Simulation summary

DFT (PBE) run on CdHgTe2 (space group P-4m2) finished: volume = 36.6 Å³/atom
EAM (force field) run on Fe7Pt (space group Im-3m, No. 229) finished: longitudinal speed of sound in a polycrystal = 5.533 km/s, transverse speed of sound in a polycrystal = 2.884 km/s, elastic Debye temperature = 425.3 K
PW91 run on Sb (antimony) (space group Pm-3m, No. 221), at 0.5 gigapascals finished: density of states within about 0.2 eV of the Fermi level = 0.499 states/eV per atom, mean Fermi velocity = 15.63 10⁵ m/s
rev-vdW-DF2 run on orthorhombic GeS (space group Pnma) finished: volume = 20.8 Å³/atom [measured: volume = 20.48 Å³/atom (diffraction)]
DFT (PBE) run on BaCeO2F2 (space group R3m), +0.5% biaxial strain in the (10-10) plane finished: energy relative to the unstrained cell = 0.155 meV/atom, mean in-plane stress, positive in tension = 0.485 GPa
PET-OMat-S (machine-learned potential) run on FeRu (space group Pm-3m) finished: volume = 13.0 Å³/atom
MACE-MPA-0 (machine-learned potential) run on Ru3NiCuAl3 (space group Amm2, No. 38) finished: shear modulus (Hill average) = 95.49 GPa, Young's modulus (Hill average) = 243.5 GPa, Poisson's ratio (Hill average) = 0.275, longitudinal speed of sound in a polycrystal = 6.202 km/s, transverse speed of sound in a polycrystal = 3.454 km/s, elastic Debye temperature = 485.4 K
r2SCAN meta-GGA run on LiCrMn3O8 (space group P-1, No. 2) finished: largest spin moment on one atom = 2.850 μB
DFT (PBE) run on InAl4P3As2 (space group R3m), +2.4% biaxial strain in the (0001) plane, other dimensions held finished: hole mass (harmonic mean over directions) = 0.266 m_e, energy relative to the unstrained cell = 13.67 meV/atom, mean in-plane stress, positive in tension = 3.793 GPa
DFT (PBEsol) run on ordered Ta0.5Nb0.5N (space group Imm2, No. 44) finished: theoretical band gap = 0.40 eV
r2SCAN meta-GGA run on ordered Mg0.75Zn0.25O (space group Cm, No. 8) finished: theoretical band gap = 3.08 eV
DFT-LDA run on Ta2N2PCl (space group Pc, No. 7) finished: density of states within about 0.4 eV of the Fermi level = 0.280 states/eV per atom
rigid-ion Morse (force field) run on θ-Al2O3 (space group C2/m), +1.2% uniaxial strain along [001] finished: energy relative to the unstrained cell = 0.773 meV/atom, uniaxial stress, positive in tension = 2.277 GPa
r2SCAN meta-GGA run on Cu2SnBi (space group P-6m2, No. 187) finished: volume = 20.1 Å³/atom
DFT (PBE) run on half-Heusler titanium nickel tin, (001) biaxial strain, ε∥ = +2.25%, ε⊥ = 0 (remark: without LO-TO splitting) finished: highest zone-center phonon = 227 cm-1 [measured: unstrained TiNiSn (F-43m): highest zone-centre phonon = 255 cm⁻¹ (Raman spectroscopy)]
EAM (force field) run on NiAl2 (space group P-3m1, No. 164) (remark: doubtful: it relaxed to a cell whose proportions differ from the given one's by over 8%; without LO-TO splitting) finished: highest zone-center phonon = 273 cm-1
MEAM (force field) run on wurtzite aluminum nitride, at 9 gigapascals finished: volume = 10.1 Å³/atom [measured: AlN (P63mc) at ambient pressure: volume = 10.43 Å³/atom (diffraction)]
MACE-MPA-0 (machine-learned potential) run on In (space group I4/mmm) (remark: doubtful) finished: volume = 27.2 Å³/atom [measured: volume = 26.14 Å³/atom (diffraction)]
PET-MAD-S 1.6 (machine-learned potential) run on Pt4Bi7Sb (space group R3, No. 146) finished: formation energy = -0.30 eV/atom
DFT (PBE) run on L12 Ni3Ge finished: volume = 11.4 Å³/atom
DFT (PBE) run on InBr (space group Pm-3m) finished: volume = 31.9 Å³/atom [measured: InBr (Cmcm): volume = 32.67 Å³/atom (diffraction)]
DFT (PBEsol) run on AgTlI2 (space group I4/mcm), +0.5% biaxial strain in the (001) plane finished: volume = 32.0 Å³/atom [measured: unstrained AgTlI2 (I4/mcm): volume = 33.30 Å³/atom (diffraction)]
DFT (PBEsol) run on HfPtS4 (space group P-4m2, No. 115) finished: formation energy = -0.56 eV/atom
DFT (PBE) run on TiSnS4, freestanding sheet, in-plane strain: +2%, biaxial finished: electron affinity = 6.34 eV
PET-MAD-S 1.6+D3(BJ) (machine-learned potential) run on Ga4TeSe2S (space group P3m1, No. 156), under biaxial strain of -3.6% in the (0001) plane finished: energy relative to the unstrained cell = 25.58 meV/atom, mean in-plane stress, positive in tension = -4.814 GPa
PET-OMAD-S (machine-learned potential) run on Ag5CuSn2 (space group Pmm2) finished: formation energy = -0.01 eV/atom
PET-OMat-S+D3(BJ) (machine-learned potential) run on GaSe, sheet finished: lowest optical phonon at the zone centre (negative if imaginary) = 52.96 cm⁻¹
MACE-MPA-0 (machine-learned potential) run on YBCO (YBa2Cu3O7) finished: formation energy = -1.95 eV/atom [measured: formation enthalpy = -2660 kJ/mol (solution calorimetry)]
DFT (PBE) run on Rb2TaCl6 (space group Fm-3m, No. 225) finished: lowest optical phonon at the zone centre (negative if imaginary) = 26.12 cm⁻¹
HSE06@PBE run on β-K2SO4-type barium orthosilicate, at 2 gigapascals finished: theoretical smallest direct gap = 6.679 eV
HSE06@PBE run on Li2PtF6 (lithium hexafluoroplatinate(IV)) (space group P4_2/mnm, No. 136), under biaxial strain of +3% in the (001) plane finished: theoretical smallest direct gap = 4.679 eV
DFT-LDA run on SnGe5 (space group P3m1), at 6 GPa finished: density of states within about 0.2 eV of the Fermi level = 0.051 states/eV per atom